Simulation summary

* NiZnSb2 (P-3m1): DFT-PBE density 7.529 g cm⁻³, mean nearest-neighbor separation 2.628 Å, unit-cell parameter a 4.271 Å, cell length c 5.132 Å, Zn-site bond length averaged over the 8 nearest neighbours 2.803 Å
* Sn4S5Se3 (P3m1), +2.4% biaxial strain in the (0001) plane: GLLB-SC CBM effective mass 0.37 mₑ
* V4BaCs2O12 (P4/mmm): SevenNet-0 (machine-learned potential) elastic stiffness c44 10.11 GPa, Voigt-Reuss-Hill Poisson ratio ν_VRH 0.342, polycrystalline longitudinal sound velocity 4.069 km/s, polycrystalline transverse sound velocity 1.996 km/s, Debye temperature from elastic constants 242.7 K
* Ge3SiO8 (P2/m), +2.4% biaxial strain in the (010) plane: PW91 CBM effective mass 0.27 mₑ
* GeSi4 (R3m), -1% uniaxial strain along [0001]: Tersoff (force field) V/N 20.4 Å³ per atom
* OsCrO6 (P4/mbm), -0.5% biaxial strain in the (001) plane: DFT-PBEsol DOS within ~0.4 eV of EF 0.454 states/eV per atom, strain energy Es 0.634 meV per atom, mean biaxial stress (tension positive) -1.346 GPa
* SbBN2 (C2/m), -1.2% biaxial strain in the (100) plane: DFT (LDA) (remark: doubtful: the gap is so narrow that the bands may be crossed or inverted) computed electronic band gap 0.02 eV
* Sn2AuCu2Ni (I4mm): PET-OMat-S (machine-learned potential) formation enthalpy -0.09 eV atom⁻¹
* Sc2BN3 (C2/m): DFT (LDA) formation enthalpy -1.23 eV atom⁻¹
* KCsSe (F-43m): DFT-PBEsol (remark: without LO-TO splitting) ω_max(Γ) 101 cm^-1
* NiKRb2O3 (P2_1/c): PBE+U unit-cell parameter a 7.504 Å, b 6.861 Å, cell length c 10.82 Å, ∠(a, c) of the conventional cell 95.00 degrees
* ZnHgCdS3 (P3m1): DFT-PBEsol unit-cell parameter a 4.006 Å, cell length c 9.947 Å, density 5.699 g cm⁻³, mean nearest-neighbor separation 2.424 Å, shortest Cd–X distance (X in the first shell) 2.494 Å, longest Cd–neighbour distance in the first coordination sphere 2.497 Å
* Mo4Se3Te5 (Pm), -3% biaxial strain in the (001) plane: GLLB-SC computed electronic band gap 0.81 eV
* Hf2SrPbO6 (P4/mmm): PBE0@PBE computed electronic band gap 5.33 eV
* Ge2N2O (Cmc21): DFT-PBEsol computed electronic band gap 2.58 eV
* PdNi3GeSi3 (Pm), -2.25% biaxial strain in the (100) plane: DFT-PBEsol longest Ge–neighbour distance in the first coordination sphere 2.807 Å, ε⊥ (normal to the (100) plane) 2.652 %
* rock-salt lithium bromide: DFT-PBEsol static dielectric constant κ 12.6 [expt.: static permittivity 13.295 (300 K)]
* TaZrHf2O8 (Amm2): DFT-PBEsol unit-cell parameter a 3.565 Å, b 7.136 Å, cell length c 10.21 Å, density 9.677 g cm⁻³, mean nearest-neighbor separation 2.055 Å, shortest Zr–X distance (X in the first shell) 2.081 Å
* MoTi (Cmmm): MACE-MPA-0 (machine-learned potential) wavenumber of the lowest-lying optical phonon at the Brillouin zone centre (negative if imaginary) 168.6 cm^-1
* GeBi3SbTe7 (P3m1), +2.4% uniaxial strain along [11-20]: DFT (LDA) (remark: doubtful: the gap is so narrow that the bands may be inverted) hole effective mass (harmonic mean over directions) 0.054 mₑ
* ZnCd2Cl6 (P-3m1), +4.5% uniaxial strain along [11-20], other dimensions held: PBE0@PBE computed minimum direct band gap 5.641 eV
* Ba2Zr2Pt3O8 (I4/mmm): DFT-PBEsol density 8.616 g cm⁻³, mean nearest-neighbor separation 2.186 Å, unit-cell parameter a 4.035 Å, cell length c 27.71 Å, Pt-site bond length averaged over the 4 nearest neighbours 2.039 Å
* Al3Sc4N7 (R-3m), -1.5% biaxial strain in the (0001) plane: DFT-r2SCAN unit-cell parameter a 3.016 Å, cell length c 52.42 Å, density 4.328 g cm⁻³, mean nearest-neighbor separation 2.118 Å, shortest Al–X distance (X in the first shell) 2.074 Å, longest Al–neighbour distance in the first coordination sphere 2.075 Å
* TiLaNSe2 (I2_12_12_1): DFT-PBEsol V/N 19.4 Å³ per atom
* NiCoSi4 (R-3m), +0.5% uniaxial strain along [1-100]: SevenNet-0 (machine-learned potential) strain energy Es 0.054 meV per atom, σ (uniaxial, tension positive) 0.245 GPa
* zinc-blende indium monoarsenide, -2% biaxial strain in the (001) plane: PET-OMat-S (machine-learned potential) strain energy Es 5.493 meV per atom, mean biaxial stress (tension positive) -1.479 GPa
* SnTi2MnO6 (R3), +2% biaxial strain in the (0001) plane, other dimensions held: DFT-PBEsol largest on-site spin moment 4.308 μB, strain energy Es 9.637 meV per atom, mean biaxial stress (tension positive) 7.004 GPa
* Sr2ZrTiO6 (Fm-3m): rigid-ion Morse (force field) V/N 13.1 Å³ per atom
* TaSi3C2Ge2 (P3m1): DFT (LDA) DOS within ~0.2 eV of EF 0.245 states/eV per atom
* GaS (gallium monosulfide), nanosheet, +0.75% uniaxial strain in its plane, at right angles to a shortest lattice vector: PBE+SOC VBM depth below vacuum 6.25 eV
* Si2GeO6 (C222), +3% biaxial strain in the (100) plane: CHGNet 0.3.0 (machine-learned potential) strain energy Es 11.10 meV per atom, mean biaxial stress (tension positive) 4.043 GPa
* alpha-elemental iron, +2.4% uniaxial strain along [001]: PET-OMat-S (machine-learned potential) V/N 11.5 Å³ per atom [expt.: unstrained Fe (Im-3m): volume 11.84 Å³/atom (diffraction)]